anatase HfO₂ by first-order quasi-harmonic phonons in HSE06 (with r²SCAN's k-mesh correction) -> volume at 300 K with vibrations by HSE06 14.11 Å³ per atom, share of the positive part of the expansion at 300 K that modes with a negative Grüneisen parameter cancel, by HSE06 40 % [measured: HfO2 (P21/c): volume = 11.53 Å³/atom (diffraction)]
NaSrCdAlS4 (space group Pc) by r2SCAN -> density 3.28 g/cm³, energy above competing phases 64 meV/atom, cohesive energy 3.88 eV/atom
orthorhombic MoNb₄Hf (space group Pmma), (103) surface plane by r2SCAN -> surface energy 2.29 J/m2
B22P3S4 (space group R-3m) by r2SCAN -> volume 10.4 Å³/atom
monoclinic Cu₂B₂Se₃S (space group C2), (210) surface plane by r2SCAN -> surface energy 0.39 J/m2
triclinic Sr₂B₆O₁₁ (space group P1̄) by r²SCAN+rVV10 (remark: without LO-TO splitting) -> highest zone-center phonon 1619 cm-1
tetragonal SnMgP₂ (space group P4₁2₁2) by r2SCAN -> bulk modulus 56 GPa
orthorhombic ZnSc₂B₆ (space group Cmmm) by r2SCAN -> phonon-limited resistivity at 300 K along the best direction in r2SCAN, with any correction for spin-orbit coupling 7.74 μΩ cm